First-principles data

GaAl5As6 (C222, orthorhombic)
functional: TASK
calculated smallest direct gap: 2.466 eV

GaSbSe4 (P-42c, tetragonal), on the lattice of GaPSe4
functional: TPSSh
calculated smallest direct gap: 1.936 eV

HfO2 (Pca21), -4.5% uniaxial strain along [001]
functional: GW (G0W0 from r²SCAN)
calculated smallest direct gap: 6.202 eV
lab value: unstrained HfO2 (monoclinic, P21/c): smallest direct gap = 5.61 eV (powder, 300 K, diffuse reflectance)

ScKTe2 (P-3m1, trigonal)
functional: B1WC
calculated smallest direct gap: 2.098 eV

Mg2BeSe3 (Cc, monoclinic), on the lattice of Mg2BeS3
functional: r²SCAN
calculated smallest direct gap: 3.410 eV

Hg2Zn3SSe4 (R3m, rhombohedral), +1.2% biaxial strain in the (11-20) plane
functional: HSE
calculated smallest direct gap: 0.714 eV
energy relative to the unstrained cell: 2.322 meV/atom
mean in-plane stress, positive in tension: 1.238 GPa

LaRhF6 (R-3, rhombohedral)
functional: HSE
calculated smallest direct gap: 4.547 eV

RbLi2InBr5Cl (P1), at 1 GPa
functional: HSE
calculated smallest direct gap: 4.253 eV